First-principles data

According to r2SCAN+rVV10, CsNdHgTe3 in Cmcm has a shear modulus of 13 GPa and a Young's modulus of 33 GPa.

According to r2SCAN meta-GGA, Nd2Pd2O5 in P4_2/m has a lattice thermal conductivity along a at 300 K by the Boltzmann equation in r2SCAN of 6.77 W/(m K), a lattice thermal conductivity along b at 300 K by the Boltzmann equation in r2SCAN of 6.77 W/(m K), a lattice thermal conductivity along c at 300 K by the Boltzmann equation in r2SCAN of 9.63 W/(m K), a free path beyond which half of the heat is carried at 300 K by the Boltzmann equation in r2SCAN of 66.9 nm, a mean lattice thermal conductivity with one isotope of each element at 300 K by the Boltzmann equation in r2SCAN of 7.92 W/(m K) and a share of the heat-carrying phonons' scattering that is by four-phonon collisions at 300 K by the Boltzmann equation in r2SCAN of 4.9 %.

According to HSE06 hybrid DFT, Rb2CdGeTe4 in I-42m has a calculated least direct gap of 1.56 eV.

According to Boltzmann equation in r2SCAN, with Se's mass set to 127.6, Cu3Ga3SiSe8 in P-4 (temperature: 300, mass of: Se, mass: 127.6) has a share of the lattice thermal conductivity that is tunnelling between modes at 300 K by the Boltzmann equation in r2SCAN, with one element's mass changed of 1.48 %, a share of the heat-carrying phonons' scattering that is by four-phonon collisions at 300 K by the Boltzmann equation in r2SCAN, with one element's mass changed of 11.6 %, a free path beyond which half of the heat is carried at 300 K by the Boltzmann equation in r2SCAN, with one element's mass changed of 150.2 nm, a lattice thermal conductivity along a at 300 K by the Boltzmann equation in r2SCAN, with one element's mass changed of 6.23 W/(m K), a lattice thermal conductivity along b at 300 K by the Boltzmann equation in r2SCAN, with one element's mass changed of 6.23 W/(m K) and a lattice thermal conductivity along c at 300 K by the Boltzmann equation in r2SCAN, with one element's mass changed of 7.19 W/(m K).

At the r2SCAN meta-GGA level, SrInBi2 in P4/mmm shows an energy of formation of -0.5 eV per atom.

According to r2SCANh, of the electrons alone, at long wavelengths, orthorhombic In2Mo3O12 has a birefringence of 0.024 and a refractive index of 1.694.

At the r2SCAN+rVV10 level, CaAs in P-62m shows a density of 3.68 g/cm³, an energy above competing phases of -35 meV/atom and a cohesive energy of 3.94 eV/atom.

At the r2SCAN meta-GGA level, ScNbGe in P4/nmm shows an energy of formation of -0.7 eV per atom.

According to HSE06 with spin-orbit coupling, TlTeS in P2_1 has a band gap with spin-orbit coupling in HSE06 of 0.99 eV, a spin splitting at the valence edge in HSE06 of 35 meV, a linear coefficient of the valence edge's spin splitting in HSE06 of 0.50 eV Å, a share of Rashba's pattern in the valence edge's spins in HSE06 of 64 %, a share of the valence edge's spins on one axis in HSE06 of 92 % and an overall share of the valence edge's spins on one axis in HSE06 of 91 %.

According to r2SCAN meta-GGA, SrPd2P2 in I4/mmm has a logarithmic mean energy of the phonons that couple in r2SCAN of 12.4 meV, a London penetration depth without defects in r2SCAN of 49 nm, a coherence length without defects in r2SCAN of 536 nm, a spread of the superconducting gap over the Fermi surface in r2SCAN of 96 % and a product of λ and the phonons' mean square energy in r2SCAN of 170 meV².

According to r2SCAN+rVV10, FeTi6N4 in Cmcm has a net moment of 0.0 μB per atom.

At the revTPSS level, tetragonal WSi2 in I4/mmm shows a net moment of 0.0 μB per atom.

According to r2SCAN meta-GGA, CaMg2Bi2 in P-3m1 has a lattice thermal conductivity along a at 300 K by the Boltzmann equation in r2SCAN of 4.67 W/(m K), a lattice thermal conductivity along b at 300 K by the Boltzmann equation in r2SCAN of 4.67 W/(m K), a lattice thermal conductivity along c at 300 K by the Boltzmann equation in r2SCAN of 4.92 W/(m K), a free path beyond which half of the heat is carried at 300 K by the Boltzmann equation in r2SCAN of 66.0 nm, a mean lattice thermal conductivity with one isotope of each element at 300 K by the Boltzmann equation in r2SCAN of 4.78 W/(m K) and a share of the heat-carrying phonons' scattering that is by four-phonon collisions at 300 K by the Boltzmann equation in r2SCAN of 11.7 %. When it is measured, the thermal conductivity is 2.9 W/(m K) (polycrystal, 302 K, less the electrons' part).

According to r2SCAN+rVV10, CaTi3O7 in Pnma has a volume of 13 Å³ per atom.

According to HSE06 hybrid DFT, CuIn2PS2 in I-4m2 has a lattice thermal conductivity in its best direction at 300 K by the Boltzmann equation in HSE06 of 8.94 W/(m K).

According to r2SCAN+rVV10, a (211)-oriented zinc-blende CdTe surface in F-43m has a surface energy of 0.5 J/m².

According to r2SCAN+rVV10, ScSbTe3 in Pnma has a static permittivity of 27.

At the r2SCAN meta-GGA level, TbTiO3F in C2/m shows a volume of 14 Å³ per atom.

According to r2SCAN meta-GGA, a (110)-oriented Ca2HoZn3 surface in P4/mmm has a surface energy of 0.9 J/m².

According to r2SCAN, with independent particles, Sr3Sn2O7 in Cmcm (gap: own) has a highest principal long-wave refractive index of 1.95 and an energy of the single oscillator that stands for its dispersion of 8.5 eV.

At the r2SCANh level, CuAlGeSe4 in I-4 shows a static permittivity of 9.

At the r2SCAN+D4 level, HgHfS2 in R-3m shows a volume of 25 Å³ per atom.

According to r2SCAN+rVV10, NiVTe2 in P-3m1 has a net moment of 0.0 μB per atom.

According to r2SCAN meta-GGA, Li2Ni3Zn4 in P-3m1 has a volume of 12 Å³ per atom.

According to r2SCAN meta-GGA, a (110)-oriented half-Heusler NbCoSn surface (spin-paired calculation) has a work function of 4.4 eV.

At the r2SCAN+rVV10 level, Sn2Te5 in C2/m shows a volume of 35 Å³ per atom.

According to r2SCAN meta-GGA, Cu2InGaO4 in P-3m1 has a shear modulus of 47 GPa and a Young's modulus of 127 GPa.

According to r2SCAN+rVV10, Pt2Te in Fm-3m has an energy of formation of 0.2 eV per atom.

At the Boltzmann equation in r2SCAN+U, with Mn's mass set to 24.3 level, murdochite-type Mg6MnO8 (temperature: 300, mass of: Mn, mass: 24.3) shows a mean width of the phonons, as a share of their frequency, at 300 K by the Boltzmann equation in r2SCAN+U, with one element's mass changed of 0.80 %, a share of the lattice thermal conductivity that is tunnelling between modes at 300 K by the Boltzmann equation in r2SCAN+U, with one element's mass changed of 3.89 %, a share of the heat-carrying phonons' scattering that is by four-phonon collisions at 300 K by the Boltzmann equation in r2SCAN+U, with one element's mass changed of 4.3 % and a free path beyond which half of the heat is carried at 300 K by the Boltzmann equation in r2SCAN+U, with one element's mass changed of 37.6 nm.

According to r2SCAN meta-GGA, V3S in I-42m has an energy of formation of -0.6 eV per atom.

According to AMSET without the carriers' screening of phonons (r2SCAN's bands fitted to HSE06's, with spin-orbit coupling), MgGaO(BO3) in Pnma has a share of polar phonons in the pure crystal's scattering of electrons at 900 K of 98 %, a ratio of the best axis's peak power factor with electrons at 900 K by AMSET to the worst axis's at that doping of 1.6, a peak power factor with electrons at 900 K by AMSET along the best axis of 2.5 μW/(cm K²), a conductivity with 10¹⁹ electrons per cm³ at 900 K by AMSET of 11 S/cm and a mobility with 10¹⁹ electrons per cm³ at 900 K by AMSET of 7 cm²/(V s).

At the phonons alone in r2SCAN, at 300 K level, ZrNbSi in Pnma shows a mean free path of electrons at 300 K in r2SCAN of 5.6 nm.